First-principles data

DFT-PBE predicts that AlGaIn2O6 (P-6m2, no. 187) (+3% biaxial strain in the (11-20) plane, other dimensions held) has a mean in-plane stress, positive in tension of 10.25 GPa.
PET-OMat-S (machine-learned potential) predicts that Ti2ZrGeO8 (P2, no. 3) has a volume of 12.3 Å³/atom.
DFT (LDA) predicts that VTaSe2Te2 (P-6m2, no. 187) (on the lattice of TaNbSe2Te2) has a density of states within about 0.2 eV of the Fermi level of 0.984 states/eV per atom, a spin polarisation near the Fermi level of -24.86 % and a largest spin moment on one atom of 0.777 μB.
DFT-PBE predicts that Ge3Si5 (R3m, no. 160) has a lattice constant a of 3.938 Å, a lattice constant c of 38.55 Å, a density of 3.449 g/cm³ and a mean distance to the nearest neighbour of 2.390 Å.
DFT-PBE gives PbAl13Co2 (Amm2, no. 38) a density of states within about 0.4 eV of the Fermi level of 0.524 states/eV per atom.
MACE-MPA-0 (machine-learned potential) gives ZnNi4Mn2Ge (C2/m, no. 12) a volume of 12.1 Å³/atom.
DFT-PBEsol gives CuAu-ordered Ga2AsP (P-4m2) a calculated band gap of 1.05 eV. In the lab, Ga2AsP (alloy, F-43m) shows a band gap of 2.0 eV (300 K).
DFT (r2SCAN) gives Y2TaNbO8 (P2) a mean electron mass of 3.78 m_e.
DFT-PBEsol gives Cd2Mg2SeTe3 (Amm2, no. 38) (-1% uniaxial strain along [001]) a calculated smallest direct gap of 1.044 eV.
PBE0@PBE predicts that AlGaN2 (R-3m, no. 166) (+1% biaxial strain in the (0001) plane) has a calculated smallest direct gap of 4.682 eV.
DFT-PBEsol gives BaO2 (I41/amd, no. 141) (remark: doubtful) a mean distance to the nearest neighbour of 2.379 Å, a lattice constant c of 14.18 Å and a shortest distance from Ba to another atom of 2.379 Å.
DFT (LDA) gives rock-salt InAs (Fm-3m) a bulk modulus of 76 GPa. Experiment gives it a bulk modulus of 40.6 GPa (rock-salt, high-pressure phase, extrapolated to zero pressure, EDXD).